When GeSe2 (space group P41212, no. 92) ([100]–[001] shear strain: +3%) is calculated with HSE06, the calculated band gap is 1.97 eV. When unstrained GeSe2 (amorphous) is measured, the optical gap is 2.2 eV (optical absorption).
When Mn2CoS2O4 (space group Cm, no. 8) (+1.6% [010] uniaxial strain) is calculated with LDA, the net magnetization is 0.57 μB/atom.
We ran r2SCAN on Sr2MnWO6 (space group P21/c, no. 14) (remark: not the ground state) and found that its cell volume per atom is 12.9 Å³ per atom. Measurements on it find a volume of 12.92 Å³/atom (diffraction).
We ran r2SCAN on ordered Ba0.5Sr0.5Al2S2Se2 (space group C222, no. 21) and found that its E_form is -1.61 eV atom⁻¹.